First-principles data

According to PW91, Ag2BiPO6 in #146 (uniaxial strain ∥ [0001]: +2.4%) has a calculated bandgap of 0.0 eV.

At the GGA-PBE level, the lead hafnium zirconium oxide Pb2HfZrO6 in #160 (+2.4% (11-20) biaxial strain) shows a lattice parameter a of 5.988 Å, a unit cell dimension c of 15.08 Å, a density of 8.476 g/cm^3, an average nearest-neighbor distance of 2.127 Å, a shortest bond length from Zr to its first coordination sphere of 2.051 Å and a distance from zirconium to the furthest atom in its first coordination sphere of 2.292 Å.

According to PBE+SOC, GeTeO4 in #65 has a calculated bandgap of 0.5 eV.

At the GGA-PBE level, Cu2GaAlSe4 in I-4 shows a lattice parameter a of 5.666 Å, a unit cell dimension c of 11.21 Å, a density of 4.981 g/cm^3, an average nearest-neighbor distance of 2.439 Å, a shortest bond length from Se to its first coordination sphere of 2.434 Å and a distance from selenium to the furthest atom in its first coordination sphere of 2.468 Å.

According to PBE+D3(BJ), 2H-tungsten diselenide (-1.6% (0001) biaxial strain) has a static dielectric constant κ of 13. Experimentally, unstrained WSe2 (P63/mmc) has a static permittivity of 9 (along c).

According to GGA-PBE, TiNbCGe in #160 has a calculated bandgap of 0.0 eV.

According to PBE+D3(BJ), defect chalcopyrite CdGa2Te4 in I-4 has a reciprocal of the direction-averaged inverse hole effective mass of 0.203 mₑ.

According to GGA-PBE, the magnesium copper oxide MgCu5O6 in #8 has a density of 5.148 g/cm^3, an average nearest-neighbor distance of 1.955 Å, a lattice parameter a of 11.94 Å, a unit-cell parameter b of 3.231 Å, a unit cell dimension c of 7.662 Å and an angle between the a and c axes of the conventional cell of 107.1 deg.

At the GGA-PBE level, CoPt2NiSi4 in Pm (+1.5% biaxial strain in the (001) plane) shows a lattice parameter a of 5.454 Å, a unit-cell parameter b of 3.479 Å, a unit cell dimension c of 5.829 Å, a density of 9.310 g/cm^3, an average nearest-neighbor distance of 2.333 Å and a shortest bond length from Co to its first coordination sphere of 2.293 Å.

At the MACE-MPA-0 (machine-learned potential) level, NbMoN2 in P63/mmc (+0.8% uniaxial strain along [0001]) shows an atomic volume of 10 Å³/atom.

At the GGA-PBE level, the calcium zinc antimonide CaZn2Sb2 in #164 (pressure: 6 GPa) shows a calculated bandgap of 0.0 eV. Experiment gives CaZn2Sb2 (P-3m1) at ambient pressure a band gap of 0.26 eV (polycrystal, thermal gap from the Seebeck maximum).

According to r²SCAN, the aluminum indium nitride Al5InN6 in #157 has an atomic volume of 11 Å³/atom.

At the GGA-PBEsol level, Mn2SSe in #156 (remark: not the ground state) shows a ΔH_f of -0.2 eV per atom.

According to DFT-LDA, NiBr2 (nickel bromide) in #166 (+2.4% (0001) biaxial strain) has a net magnetization of 0.7 μB per atom.

According to MACE-MPA-0 (machine-learned potential), Fe5Co2Pt3 in P4/mmm has an atomic volume of 13 Å³/atom.

At the GGA-PBE level, Na3ClI2 in #164 shows a reciprocal of the direction-averaged inverse hole effective mass of 0.853 mₑ, a Hill shear modulus of 9.36 GPa, a Young's modulus (Voigt–Reuss–Hill average) of 23.85 GPa, an elastic tensor component C11 of 29.13 GPa and an elastic tensor component C12 of 11.97 GPa.